First-principles data

We ran SevenNet-0 (machine-learned potential) on ordered Hf$_{0.4}$Ti$_{0.6}$N [C2/m] (-1.6% biaxial strain in the (001) plane) and found that its atomic volume is 10 Å³ per atom. When ordered Ta$_3$Ge$_{0.5}$Si$_{0.5}$ [Pm-3] is calculated with DFT-PBEsol, the atomic volume is 16 Å³ per atom. We ran PET-OMAD-S (machine-learned potential) on TaVN$_2$ [P-6] (-0.75% uniaxial strain along [1-100]) and found that its atomic volume is 10 Å³ per atom. When titanium(III) nitride (-0.5% uniaxial strain along [110]) is calculated with DFT-PBE, the atomic volume is 10 Å³ per atom. Experimentally, unstrained TiN (Fm-3m) has a volume of 9.51 Å³/atom (diffraction).